{"formula": "tetragonal Ni4AuAl3", "sg": "P4/mmm", "xc": "HISS", "calculated energy band gap [eV]": 0.00}
{"formula": "rhombohedral lithium nitrate", "sg": "R32", "xc": "DSH", "calculated energy band gap [eV]": 7.96}
{"formula": "tetragonal HfPdNi2Ge2", "sg": "P4mm", "case": "+2% (001) biaxial strain", "xc": "HISS+SOC", "calculated energy band gap [eV]": 0.00}
{"formula": "tetragonal VRh2Ni", "sg": "P4/mmm", "case": "constrained to the TiRh2Ni lattice", "xc": "GAM", "calculated energy band gap [eV]": 0.00}
{"formula": "orthorhombic LaPtIn3", "sg": "Fmm2", "xc": "HSEsol", "calculated energy band gap [eV]": 0.00}
{"formula": "rhombohedral Zr3Nb3N4", "sg": "R32", "xc": "optB88-vdW", "calculated energy band gap [eV]": 0.00}
{"formula": "tetragonal BeSiAs2", "sg": "I-42d", "case": "constrained to the BeSiP2 lattice", "xc": "hybrid DFT (HSE06)", "calculated energy band gap [eV]": 1.34}
{"formula": "MgCd3S3Se", "sg": "P3m1", "case": "-2.4% biaxial strain in the (0001) plane", "xc": "SCAN0", "calculated energy band gap [eV]": 2.79}
{"formula": "Ruddlesden–Popper Sr4Ti3O10", "case": "+0.5% (001) biaxial strain", "xc": "hybrid DFT (HSE06)", "calculated energy band gap [eV]": 3.30, "expt.": "Sr4Ti3O10 (I4/mmm): band gap 3.39 eV (film, 49.3 nm, in the basal plane, ellipsometry and reflectivity)"}
{"formula": "tetragonal BeZn3S4", "sg": "P-4m2", "xc": "hybrid DFT (HSE06)", "calculated energy band gap [eV]": 3.89}
{"formula": "orthorhombic NbW3", "sg": "Immm", "xc": "HISS", "calculated energy band gap [eV]": 0.00}
{"formula": "tetragonal ordered Ge0.375Si0.625", "sg": "P-4m2", "case": "(110) biaxial strain, ε_∥ = +3.6%, ε_⊥ = 0", "xc": "HSE12s", "calculated energy band gap [eV]": 0.80}
{"formula": "monoclinic magnesium acetylide", "sg": "C2/m", "xc": "hybrid DFT (HSE06)", "calculated energy band gap [eV]": 3.45}
{"formula": "NbRuIrCo", "sg": "Pmmm", "case": "at 3 GPa", "xc": "DFT (r2SCAN)", "calculated energy band gap [eV]": 0.00}
{"formula": "cubic V7Rh", "sg": "Im-3m", "xc": "N12-SX", "calculated energy band gap [eV]": 0.00}
{"formula": "CaI2", "sg": "R-3m", "xc": "rVV10", "calculated energy band gap [eV]": 3.25, "expt.": "CaI2 (P-3m1): band gap 6.0 eV"}